{"formula": "Sb2O3F3", "sg": "R32", "xc": "r²SCAN", "volume per atom [Å3/atom]": 14.4}
{"formula": "BeCoLiSi", "sg": "F-43m, no. 216", "xc": "r²SCAN", "volume per atom [Å3/atom]": 9.9}
{"formula": "KBaYMoO6", "sg": "F-43m", "xc": "r²SCAN", "volume per atom [Å3/atom]": 14.4}
{"formula": "Ba3PbTe4", "sg": "Pmmm, no. 47", "xc": "r2SCAN+rVV10", "volume per atom [Å3/atom]": 41.0}
{"formula": "Mg3N20ScTi15", "sg": "R3m, no. 160", "xc": "r²SCAN", "volume per atom [Å3/atom]": 9.7}
{"formula": "Cu2GeMg", "sg": "Cmcm, no. 63", "xc": "r²SCAN", "volume per atom [Å3/atom]": 15.2}
{"formula": "AgCsSiTe3", "sg": "C2/m, no. 12", "xc": "r2SCAN+rVV10", "volume per atom [Å3/atom]": 36.8}
{"formula": "N16Sc15Zn", "sg": "Im-3m, no. 229", "xc": "r²SCAN", "volume per atom [Å3/atom]": 11.3}
{"formula": "Zn2Si7P2S", "sg": "P-4m2", "xc": "HSE", "volume per atom [Å3/atom]": 19.8}
{"formula": "Cs2GeHgSe4", "sg": "C2/c, no. 15", "xc": "r2SCAN+rVV10", "volume per atom [Å3/atom]": 33.9}
{"formula": "Cu6Al6Si11P20Se4", "sg": "P1", "xc": "HSE", "volume per atom [Å3/atom]": 19.1}
{"formula": "L12 CoNi3", "sg": "Pm-3m", "xc": "r²SCAN", "volume per atom [Å3/atom]": 10.7}
{"formula": "YHfN2", "sg": "R-3m", "xc": "r²SCAN", "volume per atom [Å3/atom]": 12.9}
{"formula": "Co2Pt", "sg": "Immm, no. 71", "xc": "r²SCAN", "volume per atom [Å3/atom]": 12.5}
{"formula": "schafarzikite-type MgO4Sb2", "xc": "r²SCAN", "volume per atom [Å3/atom]": 15.4}
{"formula": "α-AgMgSb", "measured": "volume = 22.27 Å³/atom (diffraction)", "xc": "r²SCAN", "volume per atom [Å3/atom]": 22.4}